First-principles data

Q: What does r²SCAN give for Sr4HfO6 (space group R-3c)?
A: The calculated minimum direct band gap is 4.39 eV.

Q: What does r²SCAN give for Sc2VTe4 (space group C2/m)?
A: The calculated minimum direct band gap is 0.70 eV and the calculated fundamental gap including spin–orbit effects is 0.43 eV.

Q: What does HSE06+D3 give for SnS (space group Pnma)?
A: The calculated minimum direct band gap is 1.21 eV, the calculated fundamental gap including spin–orbit effects is 0.90 eV, the density is 5.43 g/cm3 and the formation energy with respect to competing phases is -101 meV atom⁻¹.
In experiments on it, the smallest direct gap is 1.3 eV (orthorhombic, approximate), the band gap is 1.08 eV (orthorhombic) and the density is 5.2 g/cm³ (orthorhombic).

Task: estimate the HSE06 result for SrRu2O6 (space group P-31m).
Answer: calculated minimum direct band gap 2.48 eV
In the lab, SrRu2O6 (P-31m) shows a band gap of 0.4 eV (single crystal, 10 K, Ru L3 RIXS).

Task: estimate the HSE06 result for Ba2OTe (space group P4/nmm).
Answer: calculated minimum direct band gap 2.64 eV, calculated fundamental gap including spin–orbit effects 2.39 eV, density 5.40 g/cm3 and formation energy with respect to competing phases -44 meV atom⁻¹
Experimentally, Ba2OTe (P4/nmm) has an optical gap of 3.0 eV (approximate value).

Q: What does HSE06 give for CsTlO (space group C2/m)?
A: The calculated minimum direct band gap is 2.58 eV and the calculated fundamental gap including spin–orbit effects is 2.17 eV.

Q: What does r2SCANh give for ZrCuSiAs-type LaMnAsO (space group P4/nmm)?
A: The calculated minimum direct band gap is 1.85 eV, the density is 6.07 g/cm3 and the formation energy with respect to competing phases is -185 meV atom⁻¹.
In the lab, it shows a band gap of 1.07 eV (tetragonal, ceramic, DC resistivity).

Q: What does HSE06 give for CsInI2 (space group P21/c)?
A: The calculated minimum direct band gap is 2.52 eV and the calculated fundamental gap including spin–orbit effects is 2.34 eV.

Q: What does r2SCAN+rVV10 give for CsSbF6 (space group R-3)?
A: The calculated minimum direct band gap is 6.47 eV.

Q: What does HSE06 give for ZrO2 (space group Pca21)?
A: The calculated minimum direct band gap is 5.70 eV, the calculated fundamental gap including spin–orbit effects is 5.52 eV, the density is 6.04 g/cm3 and the formation energy with respect to competing phases is 22 meV atom⁻¹.
Experimentally, ZrO2 (monoclinic, P21/c) has a smallest direct gap of 5.3 eV (electron energy loss spectroscopy). Experimentally, ZrO2 (phase not stated) has a band gap of 5.7 eV (approximate) and a density of 6.1 g/cm³ (structural zirconia ceramic).

Q: What does HSE06 give for TlGe3SbTe5 (space group Cm)?
A: The calculated minimum direct band gap is 0.69 eV, the calculated fundamental gap including spin–orbit effects is 0.34 eV, the density is 6.40 g/cm3 and the formation energy with respect to competing phases is 45 meV atom⁻¹.

Task: estimate the HSEsol result for In4Se3S2 (space group P21/m).
Answer: calculated minimum direct band gap 1.29 eV, density 5.36 g/cm3 and formation energy with respect to competing phases 65 meV atom⁻¹

Task: estimate the HSE06 result for SrAl2Te2Se2 (space group Cccm).
Answer: calculated minimum direct band gap 3.01 eV and calculated fundamental gap including spin–orbit effects 2.84 eV

Task: estimate the PBE0 result for GeSi2O6 (space group C2).
Answer: calculated minimum direct band gap 7.76 eV, density 3.12 g/cm3 and formation energy with respect to competing phases 18 meV atom⁻¹

Task: estimate the r2SCAN+U result for Zn2V3O8 (space group P31c).
Answer: calculated minimum direct band gap 1.09 eV

Q: What does HSE06+D3 give for Sb2S3 (space group R-3m)?
A: The calculated minimum direct band gap is 0.59 eV, the calculated fundamental gap including spin–orbit effects is 0.48 eV, the density is 4.90 g/cm3 and the formation energy with respect to competing phases is 87 meV atom⁻¹.
Measurements on Sb2S3 (Pnma) find a smallest direct gap of 1.72 eV (single crystal, direct, optical absorption) and a density of 4610 kg/m³. Measurements on Sb2S3 (antimonite, Pnma) find a band gap of 1.7 eV.

Task: estimate the HSE06 result for CdP4 (space group P21/c).
Answer: calculated minimum direct band gap 1.13 eV
Experiment gives CdP4 (P21/c) a band gap of 0.91 eV.

Q: What does HSE06 give for Ti3SnO8 (space group P2)?
A: The calculated minimum direct band gap is 4.22 eV, the density is 5.12 g/cm3 and the formation energy with respect to competing phases is 40 meV atom⁻¹.

Task: estimate the HSEsol result for Dy3Al5O12 (space group Ia-3d) (remark: 4f levels left out).
Answer: calculated minimum direct band gap 6.15 eV and calculated fundamental gap including spin–orbit effects 6.12 eV

Task: estimate the HSE06 result for KGe2N3 (space group Cmc21).
Answer: calculated minimum direct band gap 3.25 eV

Task: estimate the HSE06 result for Y3MoO6 (space group R-3).
Answer: calculated minimum direct band gap 3.24 eV, calculated fundamental gap including spin–orbit effects 3.17 eV and density 5.43 g/cm3

Q: What does HSE06 give for Mg2C3 (space group C2/m)?
A: The calculated minimum direct band gap is 3.10 eV.

Task: estimate the HSE06 result for zircon-type GdVO4.
Answer: calculated minimum direct band gap 4.52 eV

Task: estimate the HSE06 result for monoclinic SrBiO3.
Answer: calculated minimum direct band gap 2.02 eV and calculated fundamental gap including spin–orbit effects 1.06 eV

Q: What does r2SCAN+U+rVV10 give for pseudobrookite CoTi2O5?
A: The calculated minimum direct band gap is 2.38 eV.

Task: estimate the HSE06 result for Sc2Ge2O7 (space group P21/c).
Answer: calculated minimum direct band gap 5.81 eV

Q: What does HSE06 give for gamma-orthorhombic B?
A: The calculated minimum direct band gap is 2.38 eV, the density is 2.60 g/cm3 and the formation energy with respect to competing phases is 31 meV atom⁻¹.
Measurements on it find a band gap of 2.1 eV (γ (orthorhombic)) and a density of 2.52 g/cm³ (γ (orthorhombic)).

Task: estimate the HSE06 result for Cd2Ta2O7 (space group Fd-3m).
Answer: calculated minimum direct band gap 4.11 eV, calculated fundamental gap including spin–orbit effects 3.64 eV, density 8.27 g/cm3 and formation energy with respect to competing phases -24 meV atom⁻¹
When it is measured, the band gap is 3.35 eV.

Q: What does HSE06 give for Sr3Ta2O8 (space group I41/a)?
A: The calculated minimum direct band gap is 5.76 eV, the calculated fundamental gap including spin–orbit effects is 5.75 eV, the density is 6.64 g/cm3 and the formation energy with respect to competing phases is 55 meV atom⁻¹.

Task: estimate the HSE06 result for realgar (As4S4).
Answer: calculated minimum direct band gap 2.48 eV

Task: estimate the HSE06 result for BeZnSi2As4 (space group I-4).
Answer: calculated minimum direct band gap 1.76 eV and calculated fundamental gap including spin–orbit effects 1.66 eV

Q: What does HSE06 give for Rb2Sn2O3 (space group R-3m)?
A: The calculated minimum direct band gap is 1.66 eV.